DFT results

With r2SCAN+rVV10, we obtain for NaAuTe [Pnma, No. 62] (remark: without LO-TO splitting) a highest optical phonon frequency at Γ of 195 cm^-1.
Calculations on RbScSe2 [R-3m] with r2SCAN meta-GGA (remark: without LO-TO splitting) yield a highest optical phonon frequency at Γ of 274 cm^-1.
Calculations on LiMgSb [Pnma, No. 62] with r2SCAN+rVV10 (remark: without LO-TO splitting) yield a highest optical phonon frequency at Γ of 316 cm^-1.
With HSE06 hybrid DFT, we obtain for Mg(IO3)2 [P21] (remark: without LO-TO splitting) a highest optical phonon frequency at Γ of 878 cm^-1.
With r2SCAN+rVV10, we obtain for zirconium tetrabromide [P21/c, No. 14] (remark: without LO-TO splitting) a highest optical phonon frequency at Γ of 289 cm^-1.
Calculations on thallium formate [C2/c, No. 15] with r2SCAN meta-GGA (remark: without LO-TO splitting) yield a highest optical phonon frequency at Γ of 2858 cm^-1.
Calculations on LiZnP [F-43m] with r2SCAN meta-GGA (remark: without LO-TO splitting) yield a highest optical phonon frequency at Γ of 377 cm^-1. When it is measured, the highest zone-centre phonon is 363 cm⁻¹ (Raman scattering).
Calculations on Hg2(CN)Cl [P4mm, No. 99] with r2SCAN+rVV10 (remark: without LO-TO splitting) yield a highest optical phonon frequency at Γ of 2264 cm^-1.
With r2SCAN+rVV10, we obtain for Li2HgBr4 [Pmn21, No. 31] (remark: without LO-TO splitting) a highest optical phonon frequency at Γ of 352 cm^-1.
Calculations on Be2Al2S5 [P1, No. 1] with r2SCAN meta-GGA (remark: without LO-TO splitting) yield a highest optical phonon frequency at Γ of 591 cm^-1.
Calculations on lutetium oxyiodide [C2/m, No. 12] with r2SCAN+D4 (remark: without LO-TO splitting) yield a highest optical phonon frequency at Γ of 551 cm^-1.
With HSE06 hybrid DFT, we obtain for Mg3H4F2 [C2/m, No. 12] (remark: without LO-TO splitting) a highest optical phonon frequency at Γ of 1249 cm^-1.
Calculations on TiCrRu2As2 [R3m] with r2SCAN meta-GGA (remark: without LO-TO splitting) yield a highest optical phonon frequency at Γ of 302 cm^-1.
Calculations on K2TcH9 [P-62m, No. 189] with r2SCAN meta-GGA (remark: without LO-TO splitting) yield a highest optical phonon frequency at Γ of 2010 cm^-1.
With r2SCAN meta-GGA, we obtain for Be3AlN3 [R3m, No. 160] (remark: without LO-TO splitting) a highest optical phonon frequency at Γ of 1081 cm^-1.
Calculations on Na2LiSbS4 [I-42m] with r2SCAN meta-GGA (remark: without LO-TO splitting) yield a highest optical phonon frequency at Γ of 394 cm^-1.